DFT results

We ran LAK on monoclinic Ag$_{2}$PdSn (Pm, No. 6) and found that its electronic density of states near the Fermi level (within about 0.2 eV) is 0.344 states/eV per atom. Measurements on Pr2CuO4 (I4/mmm) find an ordered moment of 0.4 μB (for Cu, neutron diffraction). When tetragonal Pr$_{2}$CuO$_{4}$ (I4/mmm, No. 139) is calculated with DFT (LDA), the electronic density of states near the Fermi level (within about 0.2 eV) is 2.412 states/eV per atom, the spin polarisation in the vicinity of the Fermi level is 97.27 % and the highest spin magnetic moment among all atomic sites is 1.676 μB. We ran optB88-vdW on CoCu (P3m1) and found that its electronic density of states near the Fermi level (within about 0.2 eV) is 0.739 states/eV per atom, its spin polarisation in the vicinity of the Fermi level is -53.83 % and its highest spin magnetic moment among all atomic sites is 1.562 μB. We ran DFT (PBE) on orthorhombic Re$_{3}$B (Cmcm, No. 63) and found that its electronic density of states near the Fermi level (within about 0.2 eV) is 0.573 states/eV per atom. When rhombohedral PbSiCSn (R3m, No. 160) (constrained to the GeSiCSn lattice) is calculated with rev-vdW-DF2, the electronic density of states near the Fermi level (within about 0.2 eV) is 0.292 states/eV per atom. We ran DFT (PBE) on NbSbI (P-6m2) and found that its electronic density of states near the Fermi level (within about 0.2 eV) is 0.624 states/eV per atom. When TaPtAl2 (Pmc21) (-1% uniaxial strain along [001]) is calculated with DFT (PBEsol), the electronic density of states near the Fermi level (within about 0.2 eV) is 0.500 states/eV per atom, the strain energy is 0.639 meV per atom and the σ (uniaxial, tension positive) is -1.367 GPa. We ran TPSS on MoP (P63/mmc) (started as wurtzite) and found that its electronic density of states near the Fermi level (within about 0.2 eV) is 0.961 states/eV per atom and its avg. Fermi velocity v$_{F}$ is 3.915 10⁵ m/s. When hexagonal TiS (P$\bar{6}$m2, No. 187) (-1% strain applied along the [0001] axis) is calculated with DFT (PBEsol) (remark: doubtful), the electronic density of states near the Fermi level (within about 0.2 eV) is 0.198 states/eV per atom. We ran PW91 on orthorhombic PtPdSi$_{2}$ (Pmc2$_{1}$, No. 26) and found that its electronic density of states near the Fermi level (within about 0.2 eV) is 0.250 states/eV per atom. When hexagonal WCr$_{3}$N$_{4}$ (P$\bar{6}$m2, No. 187) (biaxially strained by -1.6% in the (11$\bar{2}$0) plane) is calculated with DFT (PBE) (remark: doubtful), the electronic density of states near the Fermi level (within about 0.2 eV) is 0.658 states/eV per atom, the strain energy is 11.33 meV per atom and the average in-plane stress (tensile positive) is -12.98 GPa. When hexagonal HfZrWC (P$\bar{6}$m2, No. 187) (-3% strain applied along the [0001] axis) is calculated with DFT (PBEsol), the electronic density of states near the Fermi level (within about 0.2 eV) is 0.852 states/eV per atom, the strain energy is 10.99 meV per atom and the σ (uniaxial, tension positive) is -7.343 GPa. We ran DFT (PBEsol) on FeNiB2 (Amm2) (-2% uniaxial strain along [010]) and found that its electronic density of states near the Fermi level (within about 0.2 eV) is 0.458 states/eV per atom, its avg. Fermi velocity v$_{F}$ is 2.814 10⁵ m/s, its spin polarisation in the vicinity of the Fermi level is 5.92 %, its highest spin magnetic moment among all atomic sites is 0.711 μB, its strain energy is 2.261 meV per atom and its σ (uniaxial, tension positive) is -4.445 GPa. When trigonal In$_{2}$GaSb$_{3}$ (P3m1, No. 156) (-1% strain applied along the [0001] axis) is calculated with DFT (PBE), the electronic density of states near the Fermi level (within about 0.2 eV) is 0.032 states/eV per atom, the strain energy is 0.743 meV per atom and the σ (uniaxial, tension positive) is -0.670 GPa. When orthorhombic NbZr$_{2}$O$_{6}$ (Immm, No. 71) (at p = 4 GPa) is calculated with DFT (PBEsol), the electronic density of states near the Fermi level (within about 0.2 eV) is 0.607 states/eV per atom. We ran DFT (PBEsol) on orthorhombic TiTaNbN$_{3}$ (Imm2, No. 44) (biaxially strained by +1.2% in the (010) plane) and found that its electronic density of states near the Fermi level (within about 0.2 eV) is 0.429 states/eV per atom, its strain energy is 6.515 meV per atom and its average in-plane stress (tensile positive) is 8.461 GPa. When Ba2FeTaO6 (P4/mmm) is calculated with DFT (PBEsol) (remark: not the ground state), the electronic density of states near the Fermi level (within about 0.2 eV) is 0.234 states/eV per atom, the spin polarisation in the vicinity of the Fermi level is -56.08 % and the highest spin magnetic moment among all atomic sites is 3.495 μB. When VReS2Se2 (P3m1) is calculated with PBE+D3(BJ), the electronic density of states near the Fermi level (within about 0.2 eV) is 0.899 states/eV per atom, the spin polarisation in the vicinity of the Fermi level is -10.71 % and the highest spin magnetic moment among all atomic sites is 0.270 μB. We ran DFT (r2SCAN) on GdPt4In (F-43m) and found that its electronic density of states near the Fermi level (within about 0.2 eV) is 0.513 states/eV per atom, its spin polarisation in the vicinity of the Fermi level is 7.08 % and its highest spin magnetic moment among all atomic sites is 7.036 μB. When trigonal Au$_{2}$CuInBi (P3m1, No. 156) is calculated with SCAN, the electronic density of states near the Fermi level (within about 0.2 eV) is 0.355 states/eV per atom. We ran WC on tetragonal HfPd$_{2}$ (I4/mmm, No. 139) and found that its electronic density of states near the Fermi level (within about 0.2 eV) is 0.611 states/eV per atom and its avg. Fermi velocity v$_{F}$ is 4.136 10⁵ m/s. When trigonal CoCuSnBi (P3m1, No. 156) is calculated with DFT (PBE), the electronic density of states near the Fermi level (within about 0.2 eV) is 0.681 states/eV per atom, the avg. Fermi velocity v$_{F}$ is 4.577 10⁵ m/s, the direction-averaged Drude plasma frequency is 4.623 eV, the ab-plane unscreened plasma frequency is 5.156 eV, the unscreened plasma frequency along c is 3.307 eV and the direction-averaged resistivity scaling figure of merit (ρ$_{0λ}$) is 11.54 10⁻¹⁶ Ω m². We ran WC on tetragonal KNi$_{2}$Se$_{2}$ (I4/mmm, No. 139) and found that its electronic density of states near the Fermi level (within about 0.2 eV) is 1.069 states/eV per atom. We ran DFT (PBE) on rock salt HfN (Fm$\bar{3}$m, No. 225) (constrained to the HfC lattice) and found that its electronic density of states near the Fermi level (within about 0.2 eV) is 0.342 states/eV per atom and its avg. Fermi velocity v$_{F}$ is 9.891 10⁵ m/s. We ran DFT (PBE) on hexagonal NdAuPb (P6$_{3}$/mmc, No. 194) and found that its electronic density of states near the Fermi level (within about 0.2 eV) is 2.906 states/eV per atom, its spin polarisation in the vicinity of the Fermi level is 87.05 % and its highest spin magnetic moment among all atomic sites is 3.709 μB. When rhombohedral TaTiC$_{2}$ (R$\bar{3}$m, No. 166) (+2.4% strain applied along the [1$\bar{1}$00] axis) is calculated with DFT (PBE), the electronic density of states near the Fermi level (within about 0.2 eV) is 0.303 states/eV per atom, the avg. Fermi velocity v$_{F}$ is 6.489 10⁵ m/s, the strain energy is 8.996 meV per atom and the σ (uniaxial, tension positive) is 11.36 GPa. We ran PBEsol+D3(BJ) on Na2InSn (F-43m) and found that its electronic density of states near the Fermi level (within about 0.2 eV) is 0.559 states/eV per atom and its avg. Fermi velocity v$_{F}$ is 7.082 10⁵ m/s. When trigonal CoZnOSe (P3m1, No. 156) (constrained to the CoZnOS lattice) is calculated with PBE+U, the electronic density of states near the Fermi level (within about 0.2 eV) is 0.198 states/eV per atom, the avg. Fermi velocity v$_{F}$ is 2.127 10⁵ m/s, the spin polarisation in the vicinity of the Fermi level is -52.35 % and the highest spin magnetic moment among all atomic sites is 2.539 μB. When trigonal PbGeCO (P3m1, No. 156) is calculated with DFT (PBEsol) (remark: doubtful), the electronic density of states near the Fermi level (within about 0.2 eV) is 0.164 states/eV per atom. When tetragonal CuVOTe (P4/nmm, No. 129) (biaxially strained by -0.5% in the (001) plane) is calculated with DFT (PBEsol), the electronic density of states near the Fermi level (within about 0.2 eV) is 0.491 states/eV per atom, the spin polarisation in the vicinity of the Fermi level is 74.78 %, the highest spin magnetic moment among all atomic sites is 1.985 μB, the strain energy is 0.464 meV per atom and the average in-plane stress (tensile positive) is -0.980 GPa. We ran PBEsol+U on α-TiO and found that its electronic density of states near the Fermi level (within about 0.2 eV) is 0.302 states/eV per atom. We ran DFT (LDA) on rock salt InTe and found that its electronic density of states near the Fermi level (within about 0.2 eV) is 0.496 states/eV per atom and its avg. Fermi velocity v$_{F}$ is 9.429 10⁵ m/s.